Simulation summary

monoclinic W2GaCuO8 in C2/c, #15 by PBE (remark: doubtful: it includes the strain energy of another functional's geometry) -> heat of formation -1.80 eV per atom
cubic BiHfBaNaO6 in F-43m, #216, -2.25% uniaxial strain along [110] by HSE06@PBE -> theoretical smallest direct gap 3.324 eV
monoclinic HfSi5N8 in Pm, #6, +1.2% biaxial strain in the (001) plane by HSE06@PBE -> theoretical smallest direct gap 4.521 eV
Ni2AsSb in P-6m2, +3% uniaxial strain along [11-20] by PBEsol -> density of states within about 0.2 eV of the Fermi energy 0.565 states/eV per atom, average v_F 5.582 10⁵ m/s, strain energy per atom 5.594 meV/atom, uniaxial stress σ (positive in tension) 3.777 GPa
spinel ZnIn2O4 in Fd-3m, +1.2% uniaxial strain along [001] by WC -> strain energy per atom 0.682 meV/atom, uniaxial stress σ (positive in tension) 1.463 GPa
cubic AlF3, +0.75% biaxial strain in the (111) plane by PBEsol -> volume 11.8 A^3/atom; vs measured: unstrained AlF3 (R-3c): volume = 10.90 Å³/atom (diffraction)
rhombohedral Al2ScB2N5 in R3m, #160 by LDA -> m_e* 2.04 m_e
hexagonal ReSeTe in P-6m2, #187 by LDA -> density of states within about 0.2 eV of the Fermi energy 0.959 states/eV per atom, largest single-site spin moment (m_max) 0.017 μB
orthorhombic GeSiCSn in Pmm2, #25, at 5 GPa by RPBE -> theoretical energy gap 0.00 eV
β-Co by LDA -> density of states within about 0.2 eV of the Fermi energy 1.267 states/eV per atom, average v_F 3.435 10⁵ m/s, degree of spin polarisation around E_F -53.92 %, G_H 124.2 GPa, VRH Young's modulus 321.9 GPa, elastic stiffness constant C11 357.9 GPa; vs measured: Young's modulus = 199.7 GPa (β (fcc), 298 K), C11 = 225 GPa (298 K); Co (P63/mmc): shear modulus = 75 GPa
trigonal SnCSi2O8 in P3, #143, on the lattice of GeCSi2O8 by PBE -> mean nearest-neighbour distance 1.535 Å, avg. NN distance at the Sn site (4 neighbors) 1.963 Å
chalcopyrite GaAgSe2 by PBE -> mass per unit volume 5.407 g/cm^3, mean nearest-neighbour distance 2.514 Å, a-axis lattice constant 6.048 Å, length of lattice vector c 11.27 Å, avg. NN distance at the Se site (4 neighbors) 2.564 Å; vs measured: density = 5.84 g/cm³ (chalcopyrite, X-ray), a = 5.992, c = 10.886 Å (chalcopyrite)
cubic NiGeC in F-43m, #216 by PBE -> density of states within about 0.2 eV of the Fermi energy 0.410 states/eV per atom, average v_F 5.495 10⁵ m/s
orthorhombic Al3CuRu4Nb2 in Amm2, #38, +0.8% biaxial strain in the (010) plane by PBEsol -> theoretical energy gap 0.00 eV
orthorhombic MoWTiTa in Pmmn, #59 by r2SCAN -> a-axis lattice constant 3.214 Å, unit-cell parameter b 4.578 Å, length of lattice vector c 8.910 Å, mass per unit volume 12.88 g/cm^3, mean nearest-neighbour distance 2.711 Å, distance from tantalum to the closest atom in its first coordination shell 2.740 Å
orthorhombic Ti3NbO8 in Pmm2, #25, +4.5% biaxial strain in the (100) plane, other dimensions held by PBEsol -> density of states within about 0.4 eV of the Fermi energy 0.556 states/eV per atom, strain energy per atom 54.33 meV/atom, ⟨σ_∥⟩ (tension positive) 10.38 GPa